DFT results

HSE gives Al4In3GaN8 (Cm) a calculated band gap of 2.06 eV.
r²SCAN gives a (101) slab of Ga<sub>4</sub>Ta<sub>2</sub>Sc (about 13 Å thick (on the ordered crystal's own axes), with Zn for the outermost Ga) a calculated band gap of 0.00 eV.
When bulk CuBiS2 (Pnma) is measured, the band gap is 1.65 eV (approximate value). GGA-PBEsol predicts that the (100) surface of CuBiS2 (Fdd2) (9.5 Å film) has a calculated band gap of 0.76 eV.
HSEsol predicts that the (100) surface of MnAu2Ag (I-4m2) (6.0 Å film) has a calculated band gap of 0.00 eV.
DFT-LDA predicts that the ordered CoNiGe<sub>0.5</sub>Si<sub>1.5</sub>(110) surface (Fmm2, No. 42) (11.0 Å film) has a calculated band gap of 0.00 eV.
Experimentally, bulk CrB2 (P6/mmm) has a band gap of 0 eV (a metal, no gap). GGA-PBEsol gives the CrB<sub>2</sub>(11-20) surface (R-3m, No. 166) (7.2 Å film) a calculated band gap of 0.00 eV.
GGA-PBEsol predicts that the Sn<sub>2</sub>SrSe<sub>3</sub>(10-10) surface (P-3m1, No. 164) (3.7 Å film) has a calculated band gap of 0.55 eV.
GGA-PBEsol gives the GaMn<sub>2</sub>V(110) surface (Fm-3m, No. 225) (8.1 Å film) (remark: doubtful) a calculated band gap of 0.00 eV.
TASK predicts that the SrSeO<sub>4</sub>(001) surface (Cmcm, No. 63) (11.3 Å film) has a calculated band gap of 5.95 eV.
GGA-PBEsol gives the Al<sub>3</sub>MnZr<sub>3</sub>Si<sub>2</sub>(10-10) surface (P-62m, No. 189) (22.7 Å film) a calculated band gap of 0.00 eV.
HSE03 gives the Na<sub>3</sub>Fr<sub>2</sub>I<sub>5</sub>(010) surface (C2/m, No. 12) (9.9 Å film) a calculated band gap of 3.66 eV.
DFT-LDA gives BiGa<sub>2</sub>SbO<sub>8</sub> (Cmmm, No. 65) a calculated band gap of 0.00 eV.
HSE predicts that the Pt<sub>7</sub>Hf(100) surface (I4/mmm, No. 139) (5.9 Å film) has a calculated band gap of 0.00 eV.
HSEsol predicts that the TiLiSi<sub>2</sub>O<sub>6</sub>(110) surface (C2/c, No. 15) (12.6 Å film) (remark: doubtful: the result may owe much to the strain of another method's geometry) has a calculated band gap of 2.17 eV.
GGA-PBEsol gives the (110) surface of Ni2AgAl3 (P4/mmm) (10.2 Å film) a calculated band gap of 0.00 eV.
HSE gives Zr<sub>3</sub>ScN<sub>4</sub> (Pm-3m, No. 221) a calculated band gap of 0.00 eV.
HSE predicts that the NaCl-type ThN(001) surface (12.8 Å film) has a calculated band gap of 0.00 eV.
When bulk HfCuGe2 (P4/nmm) is measured, the band gap is 0 eV (a metal, no gap). GGA-PBEsol predicts that the (100) surface of HfCuGe2 (P4/nmm) (7.5 Å film) has a calculated band gap of 0.00 eV.
HSE predicts that Ga<sub>4</sub>In<sub>3</sub>CdZn<sub>4</sub> (I4mm, No. 107) has a calculated band gap of 0.00 eV.
HSE gives the IrV<sub>5</sub>(010) surface (Cmmm, No. 65) (18.7 Å film) a calculated band gap of 0.00 eV.
r²SCAN gives the InSrN(100) surface (P4/nmm, No. 129) (3.8 Å film) a calculated band gap of 0.90 eV.
HSE predicts that the CuMgP(11-20) surface (P6<sub>3</sub>mc, No. 186) (7.9 Å film) has a calculated band gap of 1.72 eV.
GAM gives the Au<sub>4</sub>Pd<sub>3</sub>Y(010) surface (Immm, No. 71) (10.3 Å film) a calculated band gap of 0.00 eV.
r²SCAN gives VCu<sub>2</sub>Se<sub>2</sub>S<sub>2</sub> (Cmm2, No. 35) a calculated band gap of 0.00 eV.